We ran DFT-PBEsol on Sn₃SiC (Ima2, orthorhombic) and found that its volume is 20.5 A^3/atom. When Tl₂CdGeS₄ (I-42m, tetragonal) is calculated with TM, the volume is 24.0 A^3/atom. When Al₂GaTe₃ (C2/m, monoclinic) is calculated with r2SCAN+D3(BJ), the volume is 31.1 A^3/atom. When Sc3Rh2Pt (P4/mmm) is calculated with MS-PBEl, the volume is 17.1 A^3/atom. We ran DFT-PBEsol on Al₂BN₂P (P3m1, trigonal) and found that its volume is 11.2 A^3/atom. As measured, unstrained SeO2 (P42/mbc) has a volume of 14.58 Å³/atom (139 K, diffraction). When gamma-selenious anhydride (Pmc2₁, orthorhombic) (-2% biaxial strain in the (001) plane) is calculated with rev-vdW-DF2, the volume is 14.1 A^3/atom. We ran DFT-HSE06 on Hf4C2TeSe (P-6m2) and found that its volume is 16.6 A^3/atom. When IrAg₂CuAl₄ (P3m1, trigonal) is calculated with BEEF-vdW, the volume is 16.3 A^3/atom. We ran Hartree-Fock on HgAlSbSe (R3m) and found that its volume is 30.5 A^3/atom. We ran HISS on PdCo₂Sn₄ (C2/m, monoclinic) and found that its volume is 18.0 A^3/atom. When Zr₂WRu₃Si₃ (Amm2, orthorhombic) (+3% biaxial strain in the (001) plane) is calculated with SG4, the volume is 15.4 A^3/atom. We ran DFT-HSE06 on RhCo₂Ni₂Al₅ (P4/mmm, tetragonal) and found that its volume is 11.8 A^3/atom. We ran MS1 on BaCuZn2 (R3m) and found that its volume is 23.6 A^3/atom. Measurements on TiO2 (P42/mnm) at ambient pressure find a volume of 10.38 Å³/atom (diffraction). When titanium(IV) oxide (TiO₂) (P6₃/mmc, hexagonal) (at 8 GPa) is calculated with LAK, the volume is 23.0 A^3/atom. Measurements on unstrained InSb (F-43m) find a volume of 33.98 Å³/atom (diffraction). When indium monoantimonide (InSb) (Cmcm, orthorhombic) (-1% biaxial strain in the (100) plane) is calculated with DFT-PBEsol, the volume is 26.5 A^3/atom. We ran DFT-PBEsol on InCuO (Cmme, orthorhombic) (at 5 GPa) and found that its volume is 14.7 A^3/atom.